First-principles data

crystal	space group	case	method	calculated bandgap [eV]	lab value
monoclinic MgCdZn₂S₄	Cm, monoclinic	-	HSE06@PBE	3.09	-
wurtzite GaSb	P63mc	-	hybrid DFT (HSE06)	0.27	GaSb (P63mc): band gap = 0.84 eV (nanostructure, monochromated valence EELS onset)
trigonal In₃Ga₂BN₆	P3m1, trigonal	under 2.5 GPa pressure	HSE06@PBE	1.19	-
cubic NiBi	Fm-3m, cubic	-	DFT (r2SCAN)	0.00	NiBi (B8_1, P63/mmc): band gap = 0 eV (a metal, no gap)